tetragonal Zr$_5$Ru$_4$Ni intermetallic [P4/mmm, No. 123] / r2SCAN+rVV10 / density of states within about 0.2 eV of the Fermi level: 0.582 states/eV per atom
monoclinic Mg$_2$Pd$_2$Ga$_3$ intermetallic [C2/m, No. 12], (001) surface, 18.6 Å thick layer / HSE / density of states within about 0.2 eV of the Fermi level: 0.279 states/eV per atom
tetragonal Pd$_2$AuGa$_2$ intermetallic [P4/mbm, No. 127], (100) surface, 3.6 Å thick layer / HSE03+SOC / density of states within about 0.2 eV of the Fermi level: 0.458 states/eV per atom
NbAu2Ag [R3m], (11-20) surface, 8.7 Å film / GGA-PBEsol / density of states within about 0.2 eV of the Fermi level: 0.642 states/eV per atom
tetragonal lanthanum palladium phosphide (La$_2$Pd$_4$P$_3$) [I-4m2, No. 119], (100) surface, 4.2 Å thick layer / GGA-PBEsol / density of states within about 0.2 eV of the Fermi level: 0.772 states/eV per atom
rhombohedral magnesium yttrium copper germanide (Mg$_2$YCu$_2$Ge$_2$) [R-3m, No. 166], (11-20) surface, 8.4 Å thick layer / r²SCAN / density of states within about 0.2 eV of the Fermi level: 0.220 states/eV per atom
LaIrAl [P-62m], (10-10) surface, 6.1 Å film / r²SCAN / density of states within about 0.2 eV of the Fermi level: 0.523 states/eV per atom
Nb$_2$Pt intermetallic, (101)-oriented film, ≈12 Å thick, Nb → Ta substitution at the outermost Nb sites / GGA-PBEsol / density of states within about 0.2 eV of the Fermi level: 1.085 states/eV per atom
Ca5Pd4Ag [P4/mmm] / r²SCAN / density of states within about 0.2 eV of the Fermi level: 0.316 states/eV per atom
TiRuIrAl intermetallic, (110)-oriented film, ≈11 Å thick, Al → Ga substitution at the outermost Al sites / r²SCAN / density of states within about 0.2 eV of the Fermi level: 0.450 states/eV per atom
tetragonal MgTaPt$_2$ intermetallic [P4/mmm, No. 123], (110) surface, 6.1 Å thick layer / r²SCAN (remark: doubtful) / density of states within about 0.2 eV of the Fermi level: 0.561 states/eV per atom
Pd5Al2 [C2/c], (001) surface, 7.1 Å film / r2SCAN+SOC / density of states within about 0.2 eV of the Fermi level: 0.359 states/eV per atom
tetragonal Zr$_5$VRu$_4$ intermetallic [P4/mmm, No. 123], (110) surface, 4.6 Å thick layer / GGA-PBEsol (remark: not the ground state; doubtful) / density of states within about 0.2 eV of the Fermi level: 0.892 states/eV per atom
cubic CrIrGa$_2$ intermetallic [Fm-3m, No. 225], (110) surface, 8.5 Å thick layer / r²SCAN / density of states within about 0.2 eV of the Fermi level: 0.358 states/eV per atom / spin polarisation near the Fermi level: 1.75 % / largest spin moment on one atom: 3.597 μB
tetragonal Pt$_2$Ag$_3$ intermetallic [P4$_2$/m, No. 84], (110) surface, 8.9 Å thick layer / GGA-PBEsol / density of states within about 0.2 eV of the Fermi level: 0.590 states/eV per atom
SnSbTe3 [P21/m], sheet, 2 layers / GGA-PBEsol / density of states within about 0.2 eV of the Fermi level: 0.508 states/eV per atom
CaScSe2 [R-3m] / SOGGA / density of states within about 0.2 eV of the Fermi level: 0.476 states/eV per atom / mean Fermi velocity: 4.758 10⁵ m/s
tetragonal uranium copper silicide (UCu$_2$Si$_2$) [I4/mmm, No. 139] / PBEsol+SOC / density of states within about 0.2 eV of the Fermi level: 1.404 states/eV per atom / largest spin moment on one atom: 1.712 μB / largest orbital moment on one atom, in size: 2.115 μB; vs experiment: ordered moment = 2 μB (for U, neutron powder diffraction)
AuAg$_4$Sn intermetallic, (010)-oriented film, around 9 Å in thickness, indices relative to the ordered structure's axes, outermost Sn exchanged for In / HSE / density of states within about 0.2 eV of the Fermi level: 0.309 states/eV per atom
CoCu6 [R-3m] / r²SCAN / density of states within about 0.2 eV of the Fermi level: 0.385 states/eV per atom / spin polarisation near the Fermi level: -26.19 % / largest spin moment on one atom: 1.945 μB
tetragonal Y$_4$Ge$_2$N [I4/mmm, No. 139], (001) surface, 22.6 Å thick layer / TM / density of states within about 0.2 eV of the Fermi level: 0.730 states/eV per atom
tetragonal MgZr$_2$Sn intermetallic [I4/mmm, No. 139], (100) surface, 6.5 Å thick layer / GGA-PBEsol / density of states within about 0.2 eV of the Fermi level: 1.060 states/eV per atom
MoCo$_2$ intermetallic, (001)-oriented film, ~8 Å thick ({0001} of the parent hexagonal lattice), outermost Co replaced by Ni / vdW-DF2 / density of states within about 0.2 eV of the Fermi level: 1.213 states/eV per atom / spin polarisation near the Fermi level: -3.22 % / largest spin moment on one atom: 0.181 μB
orthorhombic NbRuAu intermetallic [Cmcm, No. 63], (100) surface, 7.6 Å thick layer / r²SCAN / density of states within about 0.2 eV of the Fermi level: 0.861 states/eV per atom